GdTlSe2 (space group R-3m, #166) / PBEsol / cell length a 4.149 angstrom / lattice constant c 22.77 angstrom / crystallographic density Dx 7.624 g cm⁻³ / mean nearest-neighbor separation 2.970 angstrom / minimum atomic pair distance r_min 2.875 angstrom [measured: a = 4.23, c = 23.13 Å (α-NaFeO2 type); GdTlSe2 (monoclinic): density 7.13 g/cm³ (X-ray)]
YbPb3 (space group Pm-3m), (111) surface, 11.1 Å film / r2SCAN+SOC (remark: doubtful: it includes the strain energy of another functional's geometry) / γ_surf 0.4 J/m^2
Ga2NP (space group P1, #1), Se_P center (site 2 of 2), site fraction 1/8 / MACE-MPA-0 (machine-learned potential) / energy of substitution -0.2 eV
ScBiSb2S6 (space group Cm, #8) / r2SCAN / electron effective mass 0.60 mₑ
Ga7PAs5Sb (space group P1), Si substituting for Ga (site 3 of 7), 1 in 14 / AM05 (remark: doubtful: it includes the strain energy of another functional's geometry) / energy of substitution 1.2 eV
Au5Ag (space group P-6m2, #187) / rSCAN (remark: doubtful) / DOS within ~0.4 eV of EF 0.307 states/eV per atom
Sr2Rh2Ga3 (space group C2/m, #12), Ir_Rh center, site fraction 1/8 / PET-OMat-S (machine-learned potential) / energy of substitution 0.2 eV
Cu2CdSnS2Se2 (space group C2, #5), Ga_Sn center, site fraction 1/4 / r2SCAN / energy of substitution -0.7 eV
Ti4CoSn (space group P4/mcc, #124) / mTASK / DOS within ~0.4 eV of EF 1.017 states/eV per atom
NiAs-type CoSb, (11-20) surface plane, slab thickness = 3.8 Å / r2SCAN / mean nearest-neighbor separation 2.508 angstrom / vertical distance between the film's topmost and bottommost nuclei 2.724 angstrom / minimum atomic pair distance r_min 2.508 angstrom
MoGaO4 (space group I41/a, #88) / PBEsol (remark: doubtful: two programs disagree under PBEsol) / largest on-site spin moment 0.869 μB
Si (space group C2/m, #12) / r2SCAN / atomic volume 22 Å³ per atom [measured: Si (Fd-3m): volume 20.02 Å³/atom (300 K, diffraction)]
Ti4NbAl5 (space group Cm, #8), Cd_Al center (next to 6 Al, 2 Nb and 4 Ti), site fraction 1/15 / HSE06 / DOS within ~0.4 eV of EF 0.507 states/eV per atom
MnCr2TaO8, (010) film, approximately 10 Å thick, indexed in the unit cell of the ordered structure / PBEsol (remark: not the ground state) / cell length a 5.869 angstrom / lattice constant b 6.365 angstrom / mean nearest-neighbor separation 1.878 angstrom / height difference Δz between the highest and lowest atoms 8.854 angstrom
IrRh (space group R-3m, #166), V_Ir^× center, 32-atom supercell / r2SCAN / DOS within ~0.4 eV of EF 1.104 states/eV per atom
Ti3VCo4 (space group P4/mmm), (110) surface, 10.4 Å film / SevenNet-0 (machine-learned potential) / γ_surf 1.3 J/m^2
alpha-LiMgN (space group F-43m, #216) / LDA / atomic volume 10 Å³ per atom
Cd3ZnS4 (space group P3m1, #156), V_Cd^× center (site 1 of 6), 48-atom simulation cell, with respect to the elemental phases / OFR2 (remark: doubtful: it includes the strain energy of another functional's geometry) / E_form 4.1 eV
Sc4AsTe3 (space group I4/mmm, #139) / PET-MAD-S 1.6 (machine-learned potential) / ΔHf -1.4 eV per atom
BaPd2Au (space group R-3m, #166) / r2SCAN+SOC / ΔHf -0.6 eV per atom
theta-TaN / LDA / DOS within ~0.4 eV of EF 0.066 states/eV per atom
L12 AuCu3 (space group Pm-3m, #221), Mn_Cu center, site fraction 1/24 / HISS / DOS within ~0.4 eV of EF 0.229 states/eV per atom / spin polarisation in the vicinity of the Fermi level -2.50 % / net spin magnetization integrated over the cell 4.758 μB / largest on-site spin moment 4.554 μB
Ge3Te4, (001) film, ~12 Å thick, outermost Te replaced by S / r2SCAN / work function 5.3 eV
D022 TaAl3 (space group I4/mmm, #139), In_Ta center, site fraction 1/9 / HSE06 / energy of substitution 3.8 eV